Compound, Symmetry, Case, Functional, Remark, Result, expt.
lithium metagermanate (Li2GeO3), Cmc21, -, HSE06@PBE, -, theoretical band gap 5.57 eV, optical gap = 6.0 eV
MgB2ZrO6, R-3, -, MACE-MPA-0 (machine-learned potential), -, elastic constant C44 59.66 GPa; Poisson's ratio (Hill average) 0.267; longitudinal speed of sound in a polycrystal 7.783 km/s; transverse speed of sound in a polycrystal 4.391 km/s; elastic Debye temperature 668.3 K, -
InGaAsSb, R3m, +2% biaxial strain in the (0001) plane, LDA, -, strain normal to the (0001) plane -1.214 %, -
B1 potassium fluoride, -, "+2% uniaxial strain along [001], other dimensions held", GW (G0W0@LDA), -, theoretical band gap 10.09 eV, "unstrained KF (rocksalt, Fm-3m): band gap = 10.7 eV"
Ga3AlPBi3, Cm, -, PBEsol, doubtful: it includes the strain energy of another functional's geometry, formation energy -0.01 eV/atom, -
RhRu5, Pmm2, +2% biaxial strain in the (001) plane, PBE, -, lattice constant a 2.777 Å; lattice constant b 13.15 Å; lattice constant c 4.664 Å; density 11.86 g/cm³; mean distance to the nearest neighbour 2.679 Å; shortest distance from Ru to its first shell of neighbours 2.663 Å, -
delta-SnAu, P63/mmc, "+2% uniaxial strain along [11-20], other dimensions held", PBEsol, -, lowest optical phonon at the zone centre (negative if imaginary) 49.14 cm⁻¹, -
GaAlAsBi, I212121, +1% biaxial strain in the (001) plane, PBE0, doubtful: the gap is so narrow that the bands may be crossed or inverted, theoretical smallest direct gap 0.123 eV, -
TiSeN2S, I-4m2, -, PBE, -, volume 14.8 Å³/atom, -
VRe2S4Se2, -, nanosheet, r2SCAN, -, density of states within about 0.2 eV of the Fermi level 0.353 states/eV per atom, -
ordered Cd0.5Zn0.5Se, P3m1, "+1% biaxial strain in the (0001) plane, other dimensions held", B3PW91, -, theoretical smallest direct gap 1.880 eV, "unstrained Cd0.5Zn0.5Se (alloy, F-43m): band gap = 2.1 eV (experimental value quoted from Adachi's 2009 compilation)"
2H-WSe2, P63/mmc, +3% biaxial strain in the (0001) plane, PBE+D3(BJ), -, volume 20.8 Å³/atom, unstrained WSe2 (P63/mmc): volume = 20.26 Å³/atom (diffraction)
SnSi11, Cm, -, PBE, -, shortest distance from Si to its first shell of neighbours 2.350 Å; longest distance from Si to its first shell of neighbours 2.571 Å, -
CdSnCs2I6, P4/m, -, PET-OMat-S (machine-learned potential), -, formation energy -1.08 eV/atom, -
AlBAs2, R3m, -, HSE06@PBE, -, theoretical band gap 1.19 eV, -
BaSr2Nb3O9, P4/mmm, -2.25% biaxial strain in the (001) plane, PBE, doubtful, density of states within about 0.4 eV of the Fermi level 0.229 states/eV per atom, -